Simulation summary

Within r2SCAN, orthorhombic Cr3B4 [Immm] (-1.6% [001] uniaxial strain) is found to have an atomic volume of 7.8 Å³ per atom. Measurements on unstrained Cr3B4 (Immm) find a volume of 8.20 Å³/atom (diffraction).
Within HSE06, orthorhombic AgCNTe [Pnnm] is found to have a calculated band-gap energy of 2.82 eV.